BaSeO3 (P21/m) by GGA-PBEsol -> D_calc 5.153 g/cc, average nearest-neighbor distance ⟨d_NN⟩ 1.918 angstrom, lattice parameter a 4.651 angstrom, lattice parameter b 5.636 angstrom, lattice parameter c 6.797 angstrom, lattice parameter β (conventional cell) 107.0 deg [experimental value: a = 4.677, b = 5.645, c = 6.851 Å (single crystal, single-crystal X-ray diffraction, on the paper's own axes)]